We ran vdW-DF-C09 on cubic Sc$_{3}$In and found that its computed band gap is 0.00 eV.
When rhombohedral ScInN$_{2}$ [R$\bar{3}$m] is calculated with hybrid DFT (HSE06), the computed band gap is 3.12 eV.
When MgGeN2 (Pna21) is measured, the band gap is 4.28 eV (film, optical transmittance). We ran r2SCAN+D3(BJ) on trigonal MgGeN$_{2}$ [P3m1] (-0.75% biaxial strain in the (0001) plane) and found that its computed band gap is 0.72 eV.
Measurements on PbWO4 (I41/a) find a band gap of 4.7 eV (thermoluminescence and photocurrent). We ran HSE06@PBE on scheelite-type PbWO$_{4}$ and found that its computed band gap is 4.36 eV.
When tetragonal RuIrGeV [P4mm] is calculated with DFT-PBE, the computed band gap is 0.00 eV.
In the lab, ZnSe (P63mc) shows a band gap of 2.8 eV (wurtzite, 300 K, direct). We ran HSE06+D3(BJ) on wurtzite ZnSe and found that its computed band gap is 2.49 eV.
Experiment gives unstrained GeTe (R3m) an optical gap of 0.8 eV (crystalline, approximate absorption edge, probably Burstein-shifted above the true gap). We ran DFT (r2SCAN) on α-GeTe [R3m] (-0.75% biaxial strain in the (0001) plane) and found that its computed band gap is 0.53 eV.
When CaWO4 [I41/a] is calculated with HSE06@PBE, the computed band gap is 5.86 eV.
When tetragonal LiBGeO$_{4}$ [I$\bar{4}$] is calculated with HSE06@PBE, the computed band gap is 6.68 eV.
In experiments on LuPO4 (I41/amd), the optical gap is 8.6 eV (host exciton creation energy). When xenotime-type LuPO$_{4}$ is calculated with mBJ, the computed band gap is 8.39 eV.
When Zr4CN3 [P4/mmm] (on the lattice of Ti4CN3) is calculated with WC, the computed band gap is 0.00 eV.
We ran rev-vdW-DF2 on rhombohedral In$_{2}$SeS [R3m] and found that its computed band gap is 0.43 eV.
Experiment gives unstrained AlAs (zincblende, F-43m) a band gap of 2.15 eV (300 K, indirect). We ran HSE06@PBE on zinc-blende AlAs [F-43m] (+3% uniaxial strain along [110], other dimensions held) and found that its computed band gap is 1.95 eV.
Experiment gives PtS (P42/mmc) at ambient pressure an optical gap of 0.8 eV (300 K, direct). We ran DFT-PBE on PtS [P42/mmc] (at 8 GPa) and found that its computed band gap is 0.59 eV.
As measured, unstrained CdTe (zincblende, F-43m) has a band gap of 1.43 eV (298 K). When zinc-blende CdTe (+2.25% biaxial strain in the (111) plane, other dimensions held) is calculated with DFT (LDA), the computed band gap is 0.43 eV.
When unstrained GaAs (cubic, F-43m) is measured, the band gap is 1.4 eV (298 K). When zinc-blende GaAs (-1% biaxial strain in the (001) plane) is calculated with hybrid DFT (HSE06), the computed band gap is 1.46 eV.
When 2H-AgCoO$_{2}$ [P6$_{3}$/mmc] is calculated with GW (G0W0 from PBE), the computed band gap is 0.78 eV.
When cubic Hf$_{3}$Ti [Pm$\bar{3}$m] is calculated with PW91, the computed band gap is 0.00 eV.
We ran PBE0@PBE on CaC2-type SrC$_{2}$ (+2% uniaxial strain along [110]) and found that its computed band gap is 3.72 eV.
We ran optB88-vdW on hexagonal Li$_{2}$CuP [P6$_{3}$/mmc] and found that its computed band gap is 0.00 eV.
Experiment gives GeO2 (P42/mnm) a band gap of 4.68 eV (rutile). When rutile GeO2 [P42/mnm] is calculated with HSE06@PBE, the computed band gap is 3.41 eV.
In the lab, unstrained BaS (rock salt, Fm-3m) shows a band gap of 3.78 eV (indirect). When rock-salt BaS (-1.6% biaxial strain in the (110) plane) is calculated with GW (G0W0 from PBE), the computed band gap is 3.31 eV.
Experimentally, AgSbTe2 (Fm-3m) has a band gap of 0.01 eV (very narrow gap, indirect). When rhombohedral AgSbTe$_{2}$ [R$\bar{3}$m] is calculated with hybrid DFT (HSE06), the computed band gap is 0.00 eV.
Experimentally, MgAg (Pm-3m) at ambient pressure has a band gap of 0 eV (metallic, no gap). We ran DFT (r2SCAN) on B2 MgAg [Pm$\bar{3}$m] (at 10 GPa) and found that its computed band gap is 0.00 eV.
When Pd (Fm-3m) at ambient pressure is measured, the band gap is 0 eV (a metal, no gap). We ran DFT (r2SCAN) on cubic Pd [Fm$\bar{3}$m] (at 4 GPa) and found that its computed band gap is 0.00 eV.
In experiments on Ti (P63/mmc), the band gap is 0 eV (a metal, no gap). When hexagonal Ti [P6/mmm] is calculated with PW91, the computed band gap is 0.00 eV.
We ran DFT-PBEsol on rhombohedral AlBP$_{2}$ [R3m] and found that its computed band gap is 0.34 eV.
When ZnO (P63mc) at ambient pressure is measured, the band gap is 3.2 eV (300 K). We ran PBE+D3 on wurtzite ZnO [P6$_{3}$mc] (at 4 GPa) and found that its computed band gap is 0.78 eV.
We ran HSE06@PBE on tetragonal KHF$_{2}$ (at 16 GPa) and found that its computed band gap is 10.74 eV.
Measurements on unstrained TiRh3 (Pm-3m) find a band gap of 0 eV (a metal, no gap). We ran DFT (LDA) on cubic TiRh$_{3}$ [Pm$\bar{3}$m] (on the lattice of HfRh3) and found that its computed band gap is 0.00 eV.
We ran PBEsol+D3 on tetragonal Li$_{2}$CaGeO$_{4}$ [I$\bar{4}$2m] (+3% biaxial strain in the (001) plane) and found that its computed band gap is 3.91 eV.
We ran DFT-PBEsol on antiperovskite Ca$_{3}$NSb and found that its computed band gap is 0.32 eV.